tetragonal TlInTe2: theory against experiment

### Volume
| source | value | notes |
|---|---|---|
| GGA-PBE | 34.69 Å³/atom | calculated |
| DFT-LDA | 30.33 Å³/atom | calculated |
| PBE0 | 33.97 Å³/atom | calculated |
| MS2 | 31.81 Å³/atom | calculated |
| rVV10 | 34.45 Å³/atom | calculated |
| r²SCAN+D3 | 33.16 Å³/atom | calculated |
| r²SCAN | 34.1 Å³/atom | calculated |
| HSE | 34.01 Å³/atom | calculated |
| r²SCAN+rVV10 | 32.79 Å³/atom | calculated |
| SCAN | 33.54 Å³/atom | calculated |
| BLYP | 38.73 Å³/atom | calculated |
| LAK | 37.62 Å³/atom | calculated |
| GGA-PBEsol | 31.48 Å³/atom | calculated |
| PET-OMAD-S (machine-learned potential) | 31.54 Å³/atom | calculated |
| expt. | 32.38 Å³/atom | diffraction |
| expt. | 32.28 Å³/atom | diffraction |

### Lattice constant c
| source | value | notes |
|---|---|---|
| DFT-LDA | 7.045 Å | calculated |
| GGA-PBEsol | 7.13 Å | calculated |
| r²SCAN | 7.281 Å | calculated |
| HSE | 7.255 Å | calculated |
| PBE0 | 7.276 Å | calculated |
| GGA-PBE | 7.313 Å | calculated |
| r²SCAN0 | 7.262 Å | calculated |
| AM05 | 7.167 Å | calculated |
| RPBE | 7.466 Å | calculated |
| vdW-DF3-opt2 | 7.224 Å | calculated |
| revTPSS | 7.176 Å | calculated |
| rev-vdW-DF2 | 7.243 Å | calculated |
| r²SCANh | 7.276 Å | calculated |
| MS2 | 7.164 Å | calculated |
| expt. | 7.189 Å | tetragonal TlSe-type (B37), powder, X-ray diffraction |
| expt. | 7.186 Å | diffraction |
| expt. | 7.181 Å | - |

### Band gap
| source | value | notes |
|---|---|---|
| r²SCAN, corrected for spin-orbit coupling | 0.82 eV | calculated |
| r²SCAN+D3 | 0.79 eV | calculated |
| GLLB-SC | 0.98 eV | calculated |
| GGA-PBE | 0.58 eV | calculated |
| BLYP | 0.80 eV | calculated |
| an optimally tuned hybrid with spin-orbit coupling | 0.87 eV | calculated |
| QSGW with the vertex | 1.21 eV | calculated |
| mBJ | 1.03 eV | calculated |
| r²SCAN | 0.92 eV | calculated |
| HSE | 0.98 eV | calculated |
| PBE0 | 1.75 eV | calculated |
| HSE06, with r²SCAN's spin-orbit correction | 0.85 eV | calculated |
| DFT-LDA | 0.47 eV | calculated |
| rVV10 | 0.32 eV | calculated |
| expt. | 0.86 eV | indirect |